First-principles data

With revPBE, we obtain for Ba2TiTaO6 in P4/mmm a D(E) averaged from about 0.2 eV below to about 0.2 eV above E_F of 0.240 states/eV per atom. With DFT (PBEsol), we obtain for ordered MnZr0.5Ti0.5O3 in R3, #146 (+1.5% [1-100] uniaxial strain) a net spin moment of 0.00 Bohr magnetons per atom. With MS2, we obtain for lanthanum titanium gallium oxide (La2TiGaO6) in P4/mmm, #123 a net spin moment of 0.07 Bohr magnetons per atom. With DFT (r2SCAN), we obtain for the Mg-Ag-In compound MgAg2In in Fm-3m, #225 a D(E_F) of 0.196 states/eV per atom and an average Fermi velocity of 14.65 10⁵ m/s. Calculations on lead tin germanide (PbSnGe2) in P-4m2, #115 with optB86b-vdW yield an E_form of 0.17 eV atom⁻¹. Experimentally, Mg0.25Zn0.75O (alloy, wurtzite, P63mc) has a band gap of 3.8 eV (film, 300 K, optical absorption). Calculations on ordered Mg0.25Zn0.75O in P3m1, #156 with PBE0@PBE yield a theoretical energy band gap of 3.56 eV. Calculations on VWCAs in R3m, #160 with DFT (PBE) yield an E_form of -0.22 eV atom⁻¹. With DFT-LDA, we obtain for scandium iron germanide (ScFeGe) in P-62m, #189 (collinear AFM, moments changing sign from one (0001) plane to the next) (remark: doubtful: it includes the strain energy of another functional's geometry) a total energy with respect to the ferromagnetically initialised solution of 2.11 meV per Fe atom. With DFT (PBE), we obtain for strontium ruthenium titanium oxide (Sr2RuTiO6) in P4/mmm, #123 ((001) biaxial strain, ε = +0.8%) an average volume per atom of 12.4 Å³/atom. With DFT (PBE), we obtain for ordered Ta0.5Nb0.5N in Cm, #8 a D(E) averaged from about 0.4 eV below to about 0.4 eV above E_F of 0.128 states/eV per atom. With DFT (PBE), we obtain for sodium silver chloride (Na4AgCl5) in Immm, #71 an average volume per atom of 22.8 Å³/atom. With DFT (PBEsol), we obtain for the Co-Pd-Ni compound Co2PdNi2 in R-3m, #166 an a of 2.538 Å, a lattice parameter c of 30.67 Å, a density of 9.953 g/cc, an average nearest-neighbor distance of 2.448 Å, a shortest Pd–X distance (X in the first shell) of 2.538 Å and a d_max from Pd to its first coordination shell of 2.627 Å. With HSE06@PBE, we obtain for ordered HfSn0.5Si0.5O4 in I-4m2, #119 ((001) biaxial strain, ε = -1.5%) a theoretical min. direct gap of 5.201 eV. With SevenNet-l3i5+D3(BJ) (machine-learned potential), we obtain for ordered GaTe0.5Se0.25S0.25 in P3m1, #156 a second-order elastic constant C44 of 6.07 GPa and a Poisson's ratio ν_H in the Hill approximation of 0.331. With TPSS, we obtain for WN in P63/mmc a D(E) averaged from about 0.2 eV below to about 0.2 eV above E_F of 0.321 states/eV per atom. With DFT (PBE), we obtain for ordered In0.25Sc0.25Al0.5N in P3m1, #156 an average volume per atom of 12.9 Å³/atom.